Computed values

| Compound | Symmetry | Case | Method | Remark | Result | experiment |
|---|---|---|---|---|---|---|
| hcp rhodium | - | -1% uniaxial deformation along [0001] | MEAM (force field) | - | atomic volume 14 Å^3/atom | unstrained Rh (Fm-3m): volume 13.75 Å³/atom (diffraction) |
| IGZO (InGaZnO₄) | R3m | under biaxial strain of -2% in the (0001) plane | PBEsol | - | computed lowest direct band-gap energy E_dir 1.157 eV | unstrained InGaZnO4 (R-3m): band gap 3.27 eV (powder, optical gap) |
| Ag3VO4 | C2/c | - | r2SCAN | doubtful: two programs disagree under PBEsol | longest Ag bond length in the first coordination shell 2.388 Å | - |
| aluminum tantalate (AlTaO₄) | Cmc2₁ | under biaxial strain of +2.25% in the (001) plane | PBE | doubtful | electron effective mass m* 2.37 m₀ | - |